Calculated properties

compound, symmetry, system, method, volume [Å³/atom], measured
MgHfN2, No. 166, -1.5% uniaxial strain along [0001], rVV10, 11.4, -
Ti4ZnInN2, No. 187, -, PBEsol, 13.4, -
YZn4Ag, No. 216, -, PET-OMat-S (machine-learned potential), 17.7, -
Hf2InC, No. 160, -, PET-OMAD-S (machine-learned potential), 17.3, -
ordered Rb2Sr2As0.5P0.5Bi, No. 107, -, r2SCAN, 43.1, -
V4Co4SiGe3, P-43m, at 16 GPa, LDA, 12.2, -
Ru2Pt, No. 139, -, MACE-MPA-0 (machine-learned potential), 14.6, -
ordered Ga0.75Al0.25P, No. 8, -, MACE-MPA-0 (machine-learned potential), 20.8, -
stannite Cu2HgGeS4, I-42m, -, HSE06, 20.2, volume = 19.84 Å³/atom (diffraction)
CdTl4Sb4S, R3m, -, optB88-vdW, 37.2, -
Pd3Cd, No. 25, -, r2SCAN, 15.9, -
ordered Mg0.2Hg0.8Se0.2Te0.8, No. 44, -, r2SCAN, 33.7, -